Simulation summary

PBE+D3(BJ) predicts that a sheet of InS (C2/m) (2 layers) has a cleavage energy E_cl of 0.6 J/m^2.
GGA-PBEsol predicts that TiTaCo₆ (P4/mmm, tetragonal) has a cell length a of 3.567 Å, a length of lattice vector c of 7.124 Å, a D_calc of 10.67 g/cm^3, a mean nearest-neighbour distance of 2.505 Å and an average distance between Ti and its 12 nearest neighbours of 2.507 Å.
GGA-PBEsol predicts that a (101̄0)-oriented wurtzite magnesium oxide surface (thickness t = 8.6 Å) has an E_vac − E_VBM of 5.5 eV. When MgO (Fm-3m) is measured, the ionisation energy is 9.1 eV (UPS).
PET-OMat-S (machine-learned potential) gives a (100)-oriented ferroelectric orthorhombic zirconia surface (thickness t = 7.9 Å) a surface energy σ of 1.1 J/m^2. When ZrO2 (phase not stated) is measured, the mean surface energy is 0.6 J/m².
MACE-MPA-0 (machine-learned potential) gives Ti₃W₃Ir₂ (Pmm2, orthorhombic) a Voigt–Reuss–Hill shear modulus of 100.5 GPa, a Young's modulus (Voigt–Reuss–Hill average) of 269.4 GPa and an isotropic Poisson ratio (VRH) of 0.340.
PET-OMat-S (machine-learned potential) predicts that Nb4S5Te3 (Cm) (remark: doubtful: it includes the strain energy of another functional's geometry) has a formation energy of -0.8 eV/atom.
PBE+D3 predicts that a (112̄0)-oriented Zn₂AsBr surface (R3m, rhombohedral) (thickness t = 4.1 Å) has a calculated band gap E_g of 2.5 eV.
GGA-PBE gives a (101̄0)-oriented L11 CoPt surface (thickness t = 4.7 Å) a workfunction of 5.1 eV.
DFT-LDA predicts that V_{Zn}⁰ (site 1 of 3) in 9R-zinc sulfide (R3m, rhombohedral) (24 atoms per supercell) (remark: doubtful: the moment doesn't fit the electron count, so bands are partly filled on this k-mesh) has a total magnetization of the cell of 0.592 μ_B and a maximum local spin moment of 0.114 μ_B.
BLYP gives Ba₃HfTi₂O₉ (Cmm2, orthorhombic) a calculated widest band gap in the vicinity of the Fermi level of 2.255 eV and a calculated E_gap (HOMO-LUMO) of 2.255 eV.
r²SCAN gives a neutral Fe vacancy in CoFe (P21/m) (32-atom cell) an average nearest-neighbor outward relaxation at the defect site of -0.052 Å and a max. displacement of host atoms of 0.106 Å.
DFT-LDA predicts that a (112̄0)-oriented NbAlN₂ surface (P3̄m1, trigonal) (thickness t = 5.8 Å) has a surface energy σ of 2.8 J/m^2.
PBEsol+D3(BJ) gives the (11-20) surface of MgSiAs2 (P3m1) (8.0 Å film) a calculated band gap E_g of 0.6 eV. Measurements on bulk MgSiAs2 (I-42d) find a band gap of 1.83 eV.
r2SCAN+rVV10 gives an isolated sheet of GST124 (R3m, rhombohedral) (2 layers thick) (remark: doubtful) an EA of 5.2 eV.
MACE-MPA-0 (machine-learned potential) gives Cuᵢ⁰ in Zn₂HfSnO₆ (R3, rhombohedral) (relative to the pure elements, supercell of 40 atoms) a formation enthalpy of 3.1 eV.
SevenNet-l3i5 (machine-learned potential) predicts that TaWN₂ (P3m1, trigonal) has a volume of 12 Å³/atom.